crystal & symmetry & theory & V(300 K) from r2SCAN with phonon contributions [Å3/atom] & lab value \\
\hline
Ta4ZnB & P4/mcc, No. 124 & r²SCAN, at 300 K with vibrations & 15.15 & - \\
wurtz-stannite CdAg$_{2}$GeS$_{4}$ & - & r²SCAN, at 300 K with vibrations & 23.18 & - \\
orthorhombic Cu$_{2}$GeSe$_{3}$ & - & r²SCAN, at 300 K with vibrations & 21.82 & Cu2GeSe3 (Cc): volume 21.48 Å³/atom (293 K, diffraction) \\
hexagonal tungsten bronze-type AlF$_{3}$ & - & r²SCAN, at 300 K with vibrations & 12.42 & volume 12.36 Å³/atom (diffraction) \\
zircon-type HfSiO$_{4}$ & - & r²SCAN, at 300 K with vibrations & 10.85 & volume 10.73 Å³/atom (diffraction) \\
rhodium zinc aluminum boride (Rh$_{18}$Zn$_{10}$AlB$_{8}$) & P4/mbm & r²SCAN, at 300 K with vibrations & 12.22 & - \\
FeSi$_{4}$P$_{4}$ & P1 & r²SCAN, at 300 K with vibrations & 16.04 & - \\
Zr3Se & P42/n & r²SCAN, at 300 K with vibrations & 20.80 & - \\
NaHoGeO4 & Pnma & r²SCAN, at 300 K with vibrations & 13.81 & volume 13.85 Å³/atom (diffraction) \\
cadmium beryllium selenide (CdBeSe$_{2}$) & Pna2$_{1}$ & r²SCAN+rVV10, at 300 K with vibrations & 22.16 & - \\
Ni$_{2}$La$_{3}$B$_{2}$N$_{3}$ & I4/mmm & r²SCAN, at 300 K with vibrations & 14.23 & volume 14.30 Å³/atom (diffraction) \\
wolframite-type TaScO$_{4}$ & P2/c & r²SCAN, at 300 K with vibrations & 11.73 & - \\
AlB2-type TaB$_{2}$ & - & r²SCAN, at 300 K with vibrations & 9.22 & volume 8.98 Å³/atom (diffraction) \\
rock-salt YS & Fm-3m & r²SCAN+rVV10, at 300 K with vibrations & 21.14 & volume 20.65 Å³/atom (diffraction) \\
strontium gallium nitride (Sr$_{3}$Ga$_{3}$N$_{5}$) & P$\bar{1}$ & r²SCAN, at 300 K with vibrations & 15.50 & - \\
Ca3La3Pt4 & R-3 & r²SCAN+rVV10, at 300 K with vibrations & 26.55 & - \\
lutetium tin oxide (Lu$_{2}$Sn$_{2}$O$_{7}$) & Fd$\bar{3}$m & r²SCAN, at 300 K with vibrations & 12.57 & - \\
cubic SnBaO$_{3}$ & - & r²SCAN, at 300 K with vibrations & 14.27 & volume 13.87 Å³/atom (diffraction) \\
ScNiZn intermetallic & Cmcm & r²SCAN, at 300 K with vibrations & 15.44 & - \\
scandium titanium oxide (Sc$_{2}$Ti$_{2}$O$_{7}$) & C2/m & r²SCAN, at 300 K with vibrations & 13.17 & - \\
CCTO (Ti$_{4}$Cu$_{3}$CaO$_{12}$) & - & r²SCAN, at 300 K with vibrations & 10.22 & volume 10.01 Å³/atom (diffraction) \\
olivine Cd$_{2}$GeO$_{4}$ & - & r²SCAN, at 300 K with vibrations & 13.89 & volume 13.54 Å³/atom (diffraction) \\
barium indium oxide (Ba$_{3}$In$_{2}$O$_{6}$) & I4/mmm & r²SCAN, at 300 K with vibrations & 17.64 & volume 17.29 Å³/atom (diffraction) \\
hafnium molybdenum germanide (HfMoGe) & Pnma & r²SCAN, at 300 K with vibrations & 17.20 & - \\
molybdenum boride (MoB) & I4$_{1}$/amd & r²SCAN, at 300 K with vibrations & 10.38 & volume 10.23 Å³/atom (diffraction) \\
B$_{6}$As & R$\bar{3}$m & r²SCAN+rVV10, at 300 K with vibrations & 9.30 & - \\
scandium hafnium nitride (Sc$_{5}$Hf$_{3}$N$_{8}$) & R$\bar{3}$m & r²SCAN, at 300 K with vibrations & 11.54 & - \\
zirconium germanide (Zr$_{2}$Ge) & I4/mcm & r²SCAN+rVV10, at 300 K with vibrations & 20.01 & - \\
nickel titanium oxide (Ni$_{2}$TiO$_{4}$) & Fd$\bar{3}$m & r²SCAN, at 300 K with vibrations & 10.38 & - \\
ZnAg$_{2}$SiTe$_{4}$ & I$\bar{4}$ & r²SCAN, at 300 K with vibrations & 30.16 & - \\
calcium yttrium bismuth selenide (CaYBiSe$_{4}$) & P2/m & r²SCAN, at 300 K with vibrations & 29.22 & - \\
titanium indium nitride (Ti$_{2}$In$_{2}$N) & R$\bar{3}$m & r²SCAN, at 300 K with vibrations & 16.66 & - \\